Simulation summary

With DFT-r2SCAN, we obtain for the La-Au-Al compound La₃Au₄Al₄ [Immm] a formation energy per atom of -0.8 eV per atom.

Calculations on Ga₃Ca₃SbSi₂O₁₄ [P321] with DFT-r2SCAN yield a formation energy per atom of -2.7 eV per atom.

Calculations on Sc2Rh5ZnB2 [P4/mbm] with DFT-r2SCAN yield a formation energy per atom of -0.9 eV per atom.

With r2SCAN+U, we obtain for barium manganese oxide (Ba₆Mn₅O₁₆) [Cmce] a formation energy per atom of -2.6 eV per atom.

Calculations on yttrium aluminum iridium oxide (Y₂₄Al₇IrO₄₈) [P1] with DFT-r2SCAN yield a formation energy per atom of -3.6 eV per atom.

With DFT-HSE06, we obtain for scandium indium nitride (Sc₂InN) [P6₃/mmc] a formation energy per atom of -1.3 eV per atom.

With DFT-r2SCAN, we obtain for copper aluminum fluoride (Cu₁₆Al₃₂F) [I4̄2m] (spin-restricted) a formation energy per atom of -0.2 eV per atom.

Calculations on the Ce-Ni-Rh compound Ce₂NiRh₃ [R3̄m] with r2SCAN+rVV10 yield a formation energy per atom of -0.7 eV per atom.

With DFT-r2SCAN, we obtain for thorium tantalum oxide (ThTa₂O₇) [C2/m] a formation energy per atom of -3.4 eV per atom.

Calculations on CrFe₈Li₁₆B₇O₃₂ [P1] with r2SCAN+U yield a formation energy per atom of -2.2 eV per atom.

Calculations on cubic Laves phase Co₂Zr with DFT-r2SCAN yield a formation energy per atom of -0.2 eV per atom. As measured, it has a formation enthalpy of -107 kJ/mol (298 K, direct synthesis calorimetry).

Calculations on IrTeI [Pmmn] with r2SCAN+rVV10 yield a formation energy per atom of -0.2 eV per atom.

With r2SCAN+rVV10, we obtain for the Ba-Mg-Al compound Ba₄Mg₃Al₅ [P6₃/mmc] a formation energy per atom of -0.2 eV per atom.

Calculations on lanthanum iridium antimonide (LaIrSb) [Pnma] with DFT-r2SCAN yield a formation energy per atom of -1.0 eV per atom.

With DFT-r2SCAN, we obtain for AlAsO₄ (aluminum arsenate) [I4̄] a formation energy per atom of -2.1 eV per atom. Experimentally, AlAsO4 (P3121) has a formation enthalpy of -1431.1 kJ/mol (298.15 K).

With r2SCAN+rVV10, we obtain for lanthanum palladium tin antimonide (La₄Pd₃SnSb₈) [P4̄2m] (spin-restricted) a formation energy per atom of -0.9 eV per atom.